First-principles data

[r2SCAN] cubic Ca-Rh compound Ca2Rh in Fm-3m: volume per atom = 27.1 A^3/atom
[r2SCAN] orthorhombic Ta-Ga compound Ta5Ga in Cmmm: volume per atom = 17.5 A^3/atom
[r2SCAN+rVV10] monoclinic rubidium sodium gold phosphide Rb3NaAu2P2 in Pm: volume per atom = 28.6 A^3/atom
[r2SCAN] cubic Li-Au-Ga compound Li2AuGa in F-43m: volume per atom = 14.7 A^3/atom [lab value: volume = 14.81 Å³/atom (diffraction)]
[r2SCAN] La2Pd6P3 in P-62m: volume per atom = 18.1 A^3/atom
[r2SCAN+U] FeZr3F15 in R-3c: volume per atom = 12.0 A^3/atom
[r2SCAN] tetragonal Mg-Ga-Sn compound Mg5GaSn4 in P4/mmm: volume per atom = 22.5 A^3/atom
[r2SCAN] rhombohedral Sr-Pd-Zn compound Sr2Pd2Zn15 in R-3m: volume per atom = 16.5 A^3/atom
[r2SCAN] monoclinic magnesium beryllium fluoride MgBe2F6 in C2/c: volume per atom = 10.9 A^3/atom
[r2SCAN] tetragonal yttrium nickel iridium silicide Y2Ni3IrSi4 in P-4m2: volume per atom = 15.0 A^3/atom
[r2SCAN] orthorhombic lanthanum iridium boride LaIrB in Cmce: volume per atom = 19.1 A^3/atom
[r2SCAN] orthorhombic Ba-Sr-Mg compound Ba3Sr2Mg in Cmmm: volume per atom = 54.8 A^3/atom
[r2SCAN] tetragonal hafnium tin oxide HfSnO4 in I4_1/a: volume per atom = 11.3 A^3/atom
[r2SCAN+U+rVV10] monoclinic uranium vanadium chloride UVCl6 in C2/m: volume per atom = 26.0 A^3/atom
[r2SCAN] orthorhombic Er-Pd-In compound Er5Pd2In4 in Pbam: volume per atom = 23.5 A^3/atom
[r2SCAN+rVV10] Fe2Se in Cmcm: volume per atom = 16.8 A^3/atom